* Cs1 Mo3 O8 (space group P-3m1): r²SCAN+U density 3.83 g/cm³, energy above competing phases -1 meV/atom
* Lu1 Mg1 Tl1 (space group F-43m): r2SCAN net magnetic moment 0.0 μB/atom
* F6 Na2 Rb1 Sc1 (space group R3): r2SCAN calculated least direct gap 7.61 eV
* tetragonal spinel CdV2O4: PBE largest atomic moment 1.41 μB, magnetisation 0.00 T, lead of parallel spins over the best other order -25 meV per magnetic atom; vs observed: ordered moment = 1.19 μB (powder, for V)
* trirutile LiMgFeF6 (space group P4_2nm): r²SCAN+U net magnetic moment 0.0 μB/atom
* In3 Sr5 (space group I4/mcm): r²SCAN+rVV10 volume 39 Å³/atom; vs observed: volume = 39.25 Å³/atom (diffraction)
* ZnFeO2 (space group Fdd2): r²SCAN+U volume 12 Å³/atom
* I1 Na1 O2 Tl4 (space group I4/mcm): r²SCAN+rVV10 net magnetic moment 0.0 μB/atom